First-principles data

Compound & Space group & System & Functional & Remark & Result & experiment \\
\hline
La$_3$Sb$_2$Te & P$\bar{3}$m1 & - & DFT (r2SCAN) & - & bulk modulus B 56 GPa & - \\
Mg3Zn3S2Se4 & Cm & - & hybrid DFT (HSE06) & - & mean atomic volume 23.5 Å3/atom & - \\
C$_7$H$_7$ClO$_4$ & P$\bar{1}$ & - & r²SCAN+D3(BJ) & - & lowest optical-branch frequency at the BZ center (negative for an imaginary mode) 39.66 cm^-1 & - \\
K2OsBr6 & Fm-3m & - & DFT (PBEsol) & - & mean atomic volume 29.4 Å3/atom & volume 30.35 Å³/atom (diffraction) \\
hafnium telluride (Hf$_3$Te$_2$) & I4/mmm & - & HSE06+D3(BJ) & - & mean atomic volume 22.9 Å3/atom & - \\
C$_2$H$_4$Se$_2$ & Pna2$_1$ & - & rVV10 & - & direction-averaged hole mass m$_h$ (harmonic mean) 2.280 m₀ & - \\
Ta3VC2P2 & P-3m1 & - & PET-MAD-S 1.6 (machine-learned potential) & without LO-TO splitting & highest-frequency Γ mode without LO–TO splitting 594 cm^-1 & - \\
intermetallic BaMg$_2$Cu$_3$ & P4/mmm & - & AM05 & doubtful: it includes the strain energy of another functional's geometry & ΔH$_f$ 0.10 eV/atom & - \\
intermetallic MnAl$_2$ & P4/mmm & - & WC & - & calculated energy gap 0.00 eV & - \\
GePdS & Pca2$_1$ & +0.75% isotropic strain within the (010) plane & hybrid DFT (HSE06) & - & mean atomic volume 17.2 Å3/atom & - \\
WMn2Zn & P4/mmm & - & DFT (PBEsol) & without LO-TO splitting & highest-frequency Γ mode without LO–TO splitting 253 cm^-1 & - \\
Ba4ZrSn2RuO12 & R-3m & - & MACE-MPA-0+D3(BJ) (machine-learned potential) & - & ΔH$_f$ -2.57 eV/atom & - \\
strontium magnesium bismuth oxide (SrMgBi$_4$O$_8$) & Cm & - & rev-vdW-DF2 & - & mean atomic volume 17.1 Å3/atom & - \\
barium tantalum phosphide (BaTaP$_2$) & R$\bar{3}$m & - & DFT (r2SCAN) & - & ΔH$_f$ -0.92 eV/atom & - \\
AlIn$_5$P$_4$Sb$_2$ & Pmm2 & - & PET-OMat-S (machine-learned potential) & - & bulk modulus B 51 GPa & - \\
Sc3GaAl4N8 & Cm & -1% biaxial strain in the (010) plane & MS-B86bl & - & average electron effective mass 0.33 m₀ & - \\
Br$_3$H & P2$_1$/m & - & rev-vdW-DF2 & - & ΔH$_f$ -0.29 eV/atom & - \\
Cu2VSeO3 & Cm & - & r²SCAN+D3(BJ) & - & mean atomic volume 14.3 Å3/atom & - \\
Al$_6$SSe$_5$ & P3m1 & at 1 gigapascals & r²SCAN+D3(BJ) & - & average electron effective mass 0.45 m₀ & - \\
calcium iridium phosphide (CaIrP) & Pmc2$_1$ & - & PET-OMat-S (machine-learned potential) & - & polycrystalline shear modulus in the Voigt-Reuss-Hill approximation 36.75 GPa; Hill-averaged Young's modulus 97.74 GPa; frequency of the highest optical mode at Γ in the computed cell 481.5 cm^-1; Hill-averaged Poisson ratio 0.330; longitudinal acoustic velocity (polycrystalline average) 4.424 km/s; S-wave velocity of the polycrystalline material 2.230 km/s & - \\
C$_4$H$_{14}$I$_2$CoN$_2$O$_6$ & P2$_1$/c & - & HISS & - & calculated energy gap 5.20 eV & - \\
GeTi4C4Sn & I-4 & - & MGGAC & doubtful & average electron effective mass 1.45 m₀ & - \\
beta-diniobium carbide & - & - & revTPSS & - & N(E) within ~0.2 eV of E$_F$ 0.433 states/eV per atom & - \\
intermetallic Tl$_3$Bi & P6$_3$/mmc & - & DFT (r2SCAN) & - & mean atomic volume 34.6 Å3/atom & - \\
strontium iron nitride (SrFeN$_2$) & Cmce & - & PET-MAD-S 1.6 (machine-learned potential) & - & mean atomic volume 13.6 Å3/atom & - \\
NiIr2Cu5 & Pmmm & - & PET-OMat-S (machine-learned potential) & without LO-TO splitting & highest-frequency Γ mode without LO–TO splitting 253 cm^-1 & - \\
HgZn2Cd2STe4 & P1 & P1 order with 67% unlike pairs & PET-OMat-S (machine-learned potential) & - & energy relative to the C2 ordering -0.713 meV per atom & - \\
BaCaNbO$_6$Ta & F$\bar{4}$3m & uniaxially strained by +3% along [001], zero transverse strain & AM05 & - & calculated energy gap 0.00 eV & - \\
ordered MoS$_{0.5}$Se$_{1.5}$ & P3m1 & -1.5% isotropic strain within the (0001) plane & GFN1-xTB (tight binding) & doubtful: it relaxed to a cell whose proportions differ from the given one's by over 8% & lowest optical-branch frequency at the BZ center (negative for an imaginary mode) 18.30 cm^-1 & - \\
intermetallic LiHfRhPb & F$\bar{4}$3m & - & DFT (r2SCAN) & - & calculated lowest direct bandgap 1.722 eV & - \\
TiRuRhTl & F-43m & on the lattice of TiRuRhAl & DFT (PBEsol) & - & calculated energy gap 0.00 eV & - \\
Nb6MnMg & Pm-3 & -0.8% uniaxial strain along [111] & LDA (VWN) & doubtful & N(E) within ~0.2 eV of E$_F$ 0.765 states/eV per atom & - \\